{"formula": "Rb5AuI4", "sg": "I4/mmm", "xc": "PBEsol", "volume [Å³/atom]": 47.2}
{"formula": "Hf2S5SeZr", "sg": "Cm", "xc": "mBEEF", "volume [Å³/atom]": 23.8}
{"formula": "IrPtTaZn", "sg": "I-4m2", "xc": "r2SCAN", "volume [Å³/atom]": 15.0}
{"formula": "GaAl2N3", "sg": "P3m1", "case": "-1% biaxial strain in the (0001) plane", "xc": "MS-PBEl", "volume [Å³/atom]": 10.7}
{"formula": "PdW8", "sg": "I4/mmm", "xc": "PBEsol", "volume [Å³/atom]": 15.7}
{"formula": "BeO", "sg": "Pm-3n", "xc": "Tersoff (force field)", "volume [Å³/atom]": 9.7, "observed": "BeO (P63mc): volume = 6.90 Å³/atom (diffraction)"}
{"formula": "CaO6Ta2", "sg": "C2/m", "xc": "PBEsol", "volume [Å³/atom]": 13.7, "observed": "CaO6Ta2 (Pnma): volume = 12.41 Å³/atom (diffraction)"}
{"formula": "alpha-CaF2", "case": "-0.75% uniaxial strain along [111]", "xc": "LDA", "volume [Å³/atom]": 12.6, "observed": "unstrained CaF2 (Fm-3m): volume = 13.59 Å³/atom (diffraction)"}
{"formula": "Al2O3", "sg": "R-3", "xc": "LAK", "volume [Å³/atom]": 9.0, "observed": "Al2O3 (R-3c): volume = 8.53 Å³/atom (diffraction)"}
{"formula": "chalcopyrite CdGeP2", "sg": "I-42d", "case": "-0.5% biaxial strain in the (001) plane", "xc": "LDA", "volume [Å³/atom]": 21.7, "observed": "unstrained CdGeP2 (I-42d): volume = 22.15 Å³/atom (diffraction)"}
{"formula": "CaF6Mn", "sg": "R-3", "case": "+1.5% biaxial strain in the (0001) plane", "xc": "PBEsol", "remark": "doubtful: two programs disagree under PBEsol", "volume [Å³/atom]": 15.1}
{"formula": "Ir2Pd3", "sg": "C2/m", "xc": "LDA", "volume [Å³/atom]": 14.0}